DFT results

r2SCAN+rVV10 gives alpha-CdP2(100) surface an electron affinity (semilocal DFT) of 3.24 eV and a VBM depth below vacuum (semi-local functional) of 4.82 eV.

r2SCAN+rVV10 predicts that AsSe2(001) surface (C2) has an electron affinity (semilocal DFT) of 4.15 eV and a VBM depth below vacuum (semi-local functional) of 5.02 eV.

DFT-r2SCAN gives tetragonal Bi4Ti3O12(101) surface (remark: a learned potential puts a cut that couldn't be used 0.13 J/m² lower; the crystal distorts in a learned potential) an electron affinity (semilocal DFT) of 3.40 eV and a VBM depth below vacuum (semi-local functional) of 5.33 eV.

r2SCAN+rVV10 gives the (010) surface of LaBi5O9 (Cm) (remark: a learned potential puts a cut that couldn't be used 0.21 J/m² lower; the crystal distorts in a learned potential) an electron affinity (semilocal DFT) of 3.12 eV and a VBM depth below vacuum (semi-local functional) of 4.62 eV.

r2SCAN+rVV10 predicts that the (100) surface of Hg2CdSe2S (Cmc21) has an electron affinity (semilocal DFT) of 5.53 eV and a VBM depth below vacuum (semi-local functional) of 5.65 eV.

DFT-r2SCAN predicts that monoclinic wolframite ScNbO4(010) surface has an electron affinity (semilocal DFT) of 3.22 eV and a VBM depth below vacuum (semi-local functional) of 7.28 eV.

r2SCAN+rVV10 predicts that epsilon-InSe(0001) surface has an electron affinity (semilocal DFT) of 4.85 eV and a VBM depth below vacuum (semi-local functional) of 5.50 eV. When InSe (layered, R3m) is measured, the electron affinity is 4.45 eV (few layers).

r2SCAN+rVV10 gives Ga8O11F2(001) surface (C2/m) an electron affinity (semilocal DFT) of 4.13 eV and a VBM depth below vacuum (semi-local functional) of 5.17 eV.

DFT-r2SCAN gives RaSn2O5(001) surface (Cmce) (remark: the crystal distorts in a learned potential) an electron affinity (semilocal DFT) of 3.46 eV and a VBM depth below vacuum (semi-local functional) of 5.62 eV.

r2SCAN+rVV10 predicts that the (110) surface of Ba2AsF (Pca21) has an electron affinity (semilocal DFT) of 1.76 eV and a VBM depth below vacuum (semi-local functional) of 3.21 eV.

DFT-r2SCAN gives K2LaTh5O11N(102) surface (P2_1/m) (remark: a learned potential puts a cut that couldn't be used 0.11 J/m² lower) an electron affinity (semilocal DFT) of 0.99 eV and a VBM depth below vacuum (semi-local functional) of 4.22 eV.

r2SCAN+rVV10 gives Ba4Zr3TiO12(100) surface (Im-3m) (remark: from the mean of two faces 2.2 eV apart) an electron affinity (semilocal DFT) of 1.79 eV and a VBM depth below vacuum (semi-local functional) of 4.90 eV.